crystal  space group  system  theory  remark  result  experimental value
PbSi9  R3m  -  GGA-PBE  -  volume 22 Å³/atom  -
Cs2SnI6  Fm-3m  -0.5% biaxial strain in the (110) plane  MACE-MPA-0 (machine-learned potential)  -  volume 48 Å³/atom  unstrained Cs2SnI6 (Fm-3m): volume = 43.67 Å³/atom (293 K, diffraction)
AlMo4Se8  F-43m  relaxed from the Imm2 structure  GGA-PBE  doubtful: the cell's symmetry or starting geometry may have kept it from a lower structure  volume 21 Å³/atom  -
HfTiGe2  Pmn21  -  r²SCAN  doubtful: it includes the strain energy of another functional's geometry  E_form -0.6 eV atom⁻¹  -
Ge4Ni3Ru  Pm  -  SevenNet-0 (machine-learned potential)  doubtful: it relaxed to a cell whose proportions differ from the given one's by over 8%  E_form -0.3 eV atom⁻¹  -
chalcopyrite As2CdSi  -  -  SevenNet-l3i5+D3(BJ) (machine-learned potential)  -  frequency of the lowest Γ-point optical mode (negative values denote imaginary frequencies) 40.09 cm-1  -
pyrite-type RuS2  Pa-3  +1.5% biaxial strain in the (001) plane, other dimensions held  PET-OMat-S (machine-learned potential)  -  energy difference ΔE with respect to the unstrained lattice 9.126 meV atom⁻¹; average in-plane normal stress (+ tensile, − compressive) 6.296 GPa  -
B6Mo5  Cmmm  +3% biaxial (001) strain at constant perpendicular cell length  GGA-PBEsol  -  ⟨d_NN⟩ 2.081 Å; shortest Mo–X distance (X in the first shell) 2.307 Å; longest Mo bond length in the first coordination shell 2.603 Å  -
NbS2  -  2D sheet  GGA-PBEsol  -  electron work function 5.3 eV  -
Ag4BrCl5In2  P3m1  (10-10) in-plane biaxial strain of +2%  GGA-PBE  -  c-axis lattice parameter 24.01 Å; density ρ 3.870 g/cm³; ⟨d_NN⟩ 2.721 Å; shortest Ag–X distance (X in the first shell) 2.600 Å; longest Ag bond length in the first coordination shell 2.733 Å; out-of-plane strain normal to (10-10) -2.728 %  -
C5GeSi4  I-4m2  -  HSE  -  theoretical minimum direct energy gap 2.490 eV  -
Ba2O6SnZr  P4/mmm  -  GGA-PBE  -  elastic tensor component C33 272.4 GPa; elastic tensor component C44 87.66 GPa  -
CdHg3Te4  P-43m  -  Stillinger-Weber (force field)  -  G_H 15.72 GPa; Young's modulus E in the Hill approximation 41.96 GPa; elastic tensor component C11 58.21 GPa; elastic tensor component C12 34.47 GPa; elastic tensor component C44 18.96 GPa; isotropic Poisson ratio (VRH) 0.335  -
Cr2I2OTe  Pmm2  -  rev-vdW-DF2  -  E_form -0.5 eV atom⁻¹  -
GeSi3  P2/m  +1% uniaxial strain along [100], other dimensions held  GFN1-xTB (tight binding)  without LO-TO splitting  maximum zone-center phonon frequency (no LO-TO splitting) 437 cm-1  Si0.75Ge0.25 (diamond-type random alloy, Fd-3m): highest zone-centre phonon = 502 cm⁻¹ (film, 300 K, Raman scattering)
ilmenite-type MnNiO3  R-3  +3% uniaxial strain along [1-100]  GGA-PBE  not the ground state  magnetization M 1.0 μB per atom  unstrained MnNiO3 (R-3): saturation moment per atom = 0.152 μB (0 K)